DFT results

| crystal | symmetry | system | method | computed electronic band gap [eV] | measured |
|---|---|---|---|---|---|
| SrV2O6 | C2/m | - | HSE06 | 4.57 | - |
| BaTeI | P2_1/c | - | evGW0 | 1.67 | - |
| Ca2(CN2)F2 | C2/m | - | HSE06 | 5.13 | - |
| orthorhombic Ag2SO4 | Fddd | - | HSE06 | 3.01 | optical gap = 3.86 eV (at room temperature, by diffuse reflectance, on a polycrystalline sample) |
| NaHg | Cmmm | - | PBEsol | 0.00 | - |
| alpha-LiGaO2 | - | - | an optimally tuned hybrid with spin-orbit coupling | 6.99 | LiGaO2 (Pna21): band gap = 5.2 eV |
| ZnGa2P4 | C2 | - | HSE06 | 1.34 | - |
| BaCaPCl | R3m | - | evGW0 | 2.76 | - |
| FrTaB2O6 | Pmn2_1 | - | r2SCAN | 3.95 | - |
| KBa4Sb3O | I4/mcm | - | G0W0 with spin-orbit coupling | 1.99 | - |
| Rh2O3(II) | - | - | DD-r2SCANH with spin-orbit coupling | 1.67 | Rh2O3 (I, R-3c): band gap = 1.4 eV |
| AgBiS2 | R-3m | - | HSE06 | 1.11 | AgBiS2 (alloy, Fm-3m): band gap = 0.98 eV (295 K, UV-Vis-NIR absorption) |
| K2TaNbO6 | R3m | - | G0W0 with spin-orbit coupling | 3.67 | KTa0.5Nb0.5O3 (alloy): band gap = 3.6 eV |
| InAlSiS4 | Fdd2 | - | r2SCAN | 2.26 | - |
| Sr2CaCd3Sb4 | I-42d | - | r2SCAN | 0.69 | - |
| CuZn2GaS4 | I-42m | - | DD-r2SCANH with spin-orbit coupling | 2.92 | - |
| CrSeI | Pmmn | - | r2SCAN+rVV10 | 0.37 | - |
| HgGaCl4 | P-1 | - | HSE06 | 3.90 | - |
| CsHgBrCl2 | P4/mbm | no spin | r2SCAN+rVV10 | 0.69 | - |
| Na2SnSb2 | I-42d | - | G0W0 with spin-orbit coupling | 1.15 | - |
| Mn2SnS4 | Cmmm | - | HSE06 | 1.44 | - |
| MgInPS | Pmn21 | - | HSE06 | 1.88 | - |
| Bi3O2SCl3 | P4mm | - | HSE06 | 1.52 | - |
| BaZnSiO4 | I-4 | - | HSE06 | 5.64 | - |